First-principles data

## Sc₄As₃Se in Cmmm
phonons alone in r2SCAN, at 300 K results
electronic mean free path ℓ at T = 300 K from r²SCAN, with any spin–orbit coupling correction included: 14.3 nm
resistivity due to phonon scattering at 300 K, calculated with the r2SCAN functional and any correction for spin-orbit interaction: 16.50 μΩ cm

## MgNi₃P₂ (201) surface in C2/m, ISPIN = 1
r2SCAN results
surface energy γ: 1.3 J/m^2

## Mg₂OTe in Pmmn, temperature: 300
HSE06 results
κL,c (300 K, BTE, HSE06): 2.95 W/(m·K)

## Co₄Ir₅ (103) surface in Immm
r2SCAN results
work function: 5.2 eV

## LuCu2O4 in I41/a
r2SCAN+U results
maximum on-site magnetic moment: 0.64 Bohr magnetons

## Mn8Co in I4/mmm, (110) surface
r2SCAN results
surface energy γ: 1.8 J/m^2

## YMn₄Al₈ in I4/mmm
r2SCAN results
formation energy from the elements: -0.4 eV/atom

## MgZn₂Se₃ in Cc
G₀W₀@r2SCAN (with r2SCAN's spin-orbit coupling added) results
calculated G0W0+SOC direct band gap: 3.14 eV
calculated minimum direct gap minus fundamental gap from G0W0 with spin-orbit coupling: 0.00 eV

## Cu2GeTe2S in Imm2
r2SCAN results
magnetic moment: 0.0 Bohr magnetons per atom

## AlSiP in R3m
HSE06 results
magnetic moment: 0.0 Bohr magnetons per atom

## V3Mo in Fm-3m
r2SCAN results
density: 7.42 g/cm^3
energy above the convex hull of competing phases: 14 meV per atom
atomization energy per atom: 4.98 eV/atom
N(EF): 1.31 per eV per atom

## Cs4PaO5 in I4
r2SCAN results
density: 5.62 g/cm^3
energy above the convex hull of competing phases: 27 meV per atom
atomization energy per atom: 4.57 eV/atom

## BaIrIn₄ in Pmma
r2SCAN results
atomic volume: 26 Å³ per atom
experiment: volume = 25.03 Å³/atom (273 K, diffraction)

## Ga₂SiS in I4̄2d, temperature: 600, carriers: electrons, doping: 19
r2SCAN's bands with HSE06's correction to the gap (with spin-orbit coupling) results
calculated SOC-corrected band gap: 2.05 eV

## HfZrC in Imma
r2SCAN results
ρ(300 K) for 8 nm × 8 nm wire from r2SCAN: 47.2 μΩ cm

## Hf₃B₃C in Cmcm
r2SCAN results
magnetic moment: 0.0 Bohr magnetons per atom